formula & space group & case & theory & remark & result & experiment \\
\hline
tetragonal Hf2LaNaO6 & I-42m & pressure: 4 GPa & DFT (PBEsol) & - & lattice constant a 5.584 Å; lattice constant c 8.190 Å; density 7.996 g/cm³; mean distance to the nearest neighbour 2.139 Å; mean distance from the Hf site to its 6 nearest neighbours 2.048 Å & - \\
cubic Cl6CuK2P & Fm-3m & - & SevenNet-l3i5 (machine-learned potential) & - & lowest optical phonon at the zone centre (negative if imaginary) -105.8 cm⁻¹ & - \\
trigonal N6Nb2Ta3V & P3 & +2.4% (0001) biaxial strain, out-of-plane dimension fixed & r2SCAN meta-GGA & - & mean distance to the nearest neighbour 2.100 Å; shortest distance from Nb to its first shell of neighbours 2.077 Å; longest distance from Nb to its first shell of neighbours 2.189 Å & - \\
orthorhombic NbSi4TaTi2 & Pmmm & pressure: 2.5 GPa & LAK & - & volume 15.2 Å³/atom & - \\
hexagonal MoS4Ta & P-6m2 & -1.2% (0001) biaxial strain & PBE+D3(BJ) & - & volume 17.7 Å³/atom & - \\
A-type O3Y2 & P-3m1 & pressure: 5 GPa & DFT (PBE) & without LO-TO splitting & highest zone-center phonon frequency 506 cm-1 & O3Y2 (Ia-3) at ambient pressure: highest zone-centre phonon = 592 cm⁻¹ (powder, Raman) \\
B20 CoSi & P213 & - & rev-vdW-DF2 & without LO-TO splitting & highest zone-center phonon frequency 428 cm-1 & highest zone-centre phonon = 420 cm⁻¹ (single crystal, infrared reflectivity) \\
LaYSc2O6 & R32 & - & SevenNet-0 (machine-learned potential) & - & volume 13.2 Å³/atom & - \\